DFT results

Task: estimate the LDA result for L12 FePt3 (Pm-3m) (-0.8% biaxial strain in the (001) plane) (remark: not the ground state).
Answer: volume 13.9 Å³/atom
In experiments on unstrained FePt3 (Pm-3m), the volume is 14.42 Å³/atom (diffraction).

Task: estimate the r²SCAN result for Al8PAs3Sb4 (C2) (-1.5% uniaxial strain along [010]).
Answer: hole mass (harmonic mean over directions) 0.260 m_e, energy relative to the unstrained cell 1.261 meV/atom and uniaxial stress, positive in tension -1.023 GPa

Task: estimate the SCAN result for FrKScAgCl6 (F-43m).
Answer: volume 28.0 Å³/atom

Task: estimate the PBEsol+DMFT result for ZrTiSe2Te2 (P3m1).
Answer: largest lasting moment of a d shell in the paramagnet 0.073 μB, largest instantaneous moment of a d shell 1.497 μB and mass enhancement of the quasiparticles 1.098